{"compound": "scandium copper silicide Sc2CuSi2", "space_group": "C2/m", "method": "DFT (r2SCAN)", "remark": "the magnetic order is undecided", "net magnetic moment μ [μ_B/atom]": 0.08}
{"compound": "Sc4TiCo5 intermetallic", "space_group": "P4/mmm", "method": "r²SCAN+rVV10", "net magnetic moment μ [μ_B/atom]": 0.17}
{"compound": "Sc6GeS3", "space_group": "P2_1/m", "method": "DFT (r2SCAN)", "net magnetic moment μ [μ_B/atom]": 0.00}
{"compound": "Zr6C2O", "space_group": "Pnnm", "method": "DFT (r2SCAN)", "net magnetic moment μ [μ_B/atom]": 0.00}
{"compound": "scandium hafnium nitride ScHfN2", "space_group": "P6_3/mmc", "method": "r²SCAN+rVV10", "remark": "the magnetic order is undecided", "net magnetic moment μ [μ_B/atom]": 0.05}
{"compound": "ErCrO3 (erbium chromite)", "space_group": "Pnma", "method": "r²SCAN+U+rVV10", "remark": "4f moments left out", "net magnetic moment μ [μ_B/atom]": 0.00}
{"compound": "CdSnSbP", "space_group": "I2_12_12_1", "method": "r²SCAN+rVV10", "net magnetic moment μ [μ_B/atom]": 0.00}
{"compound": "lithium zirconium telluride LiZr3Te6", "space_group": "P-3m1", "method": "r²SCAN+D4", "net magnetic moment μ [μ_B/atom]": 0.00}
{"compound": "yttrium gallium telluride Y3GaTe2", "space_group": "Immm", "method": "r²SCAN+rVV10", "net magnetic moment μ [μ_B/atom]": 0.00}
{"compound": "CuScSeS", "space_group": "P3m1", "method": "r²SCAN+rVV10", "net magnetic moment μ [μ_B/atom]": 0.00}
{"compound": "Mn2CoSn", "space_group": "Imm2", "lab value": "Mn2CoSn (F-43m): saturation moment per atom = 0.745 μB (polycrystal, 5 K, SQUID)", "method": "DFT (r2SCAN)", "net magnetic moment μ [μ_B/atom]": 0.00}
{"compound": "TcGa31Sb8As24", "space_group": "R3m", "method": "r²SCANh", "net magnetic moment μ [μ_B/atom]": 0.00}
{"compound": "ringwoodite (magnesium orthosilicate)", "method": "hybrid DFT (HSE06)", "net magnetic moment μ [μ_B/atom]": 0.00}
{"compound": "Y3Cu11", "space_group": "Immm", "method": "DFT (r2SCAN)", "net magnetic moment μ [μ_B/atom]": 0.00}
{"compound": "TaFeSi2", "space_group": "Immm", "method": "DFT (r2SCAN)", "net magnetic moment μ [μ_B/atom]": 0.00}
{"compound": "rubidium hafnium telluride Rb2Hf3Te6", "space_group": "C2/m", "method": "r²SCAN+rVV10", "net magnetic moment μ [μ_B/atom]": 0.00}
{"compound": "Co5Ni4 intermetallic", "space_group": "I4/mmm", "method": "DFT (r2SCAN)", "net magnetic moment μ [μ_B/atom]": 1.31}
{"compound": "Nb3W5 intermetallic", "space_group": "R3m", "method": "DFT (r2SCAN)", "net magnetic moment μ [μ_B/atom]": 0.00}
{"compound": "RhSn4 intermetallic", "space_group": "I4_1/acd", "method": "DFT (r2SCAN)", "net magnetic moment μ [μ_B/atom]": 0.00}
{"compound": "c-hafnia", "method": "DFT (r2SCAN)", "net magnetic moment μ [μ_B/atom]": 0.00}
{"compound": "BiGa32Al15O72", "space_group": "P3", "method": "DFT (r2SCAN)", "net magnetic moment μ [μ_B/atom]": 0.00}
{"compound": "calcium tin telluride CaSn4Te5", "space_group": "R-3m", "method": "DFT (r2SCAN)", "net magnetic moment μ [μ_B/atom]": 0.00}
{"compound": "ordered Ga1.5Al0.5O3", "space_group": "P-1", "method": "DFT (r2SCAN)", "net magnetic moment μ [μ_B/atom]": 0.00}
{"compound": "SrPd5 intermetallic", "space_group": "P6/mmm", "method": "DFT (PBEsol)", "net magnetic moment μ [μ_B/atom]": 0.00}
{"compound": "Ga24ZrSi5O48", "space_group": "P2/m", "method": "r²SCANh", "net magnetic moment μ [μ_B/atom]": 0.00}
{"compound": "Ba24RhMo7O48", "space_group": "P-1", "method": "DFT (r2SCAN)", "remark": "the magnetic order is undecided", "net magnetic moment μ [μ_B/atom]": 0.04}
{"compound": "CdZnSi2P4", "space_group": "I-4", "method": "hybrid DFT (HSE06)", "net magnetic moment μ [μ_B/atom]": 0.00}
{"compound": "TiNb4In intermetallic", "space_group": "Amm2", "method": "DFT (r2SCAN)", "net magnetic moment μ [μ_B/atom]": 0.00}
{"compound": "Sc3Mg2 intermetallic", "space_group": "Cmcm", "method": "r²SCAN+rVV10", "remark": "the magnetic order is undecided", "net magnetic moment μ [μ_B/atom]": 0.02}
{"compound": "barium lanthanum tantalum nitride BaLa2Ta2N6", "space_group": "I4/mmm", "method": "DFT (r2SCAN)", "net magnetic moment μ [μ_B/atom]": 0.00}
{"compound": "scandium gallium telluride ScGaTe3", "space_group": "Cmc2_1", "method": "rev-vdW-DF2", "net magnetic moment μ [μ_B/atom]": 0.00}
{"compound": "GaAl8", "space_group": "I4/mmm", "method": "DFT (r2SCAN)", "net magnetic moment μ [μ_B/atom]": 0.00}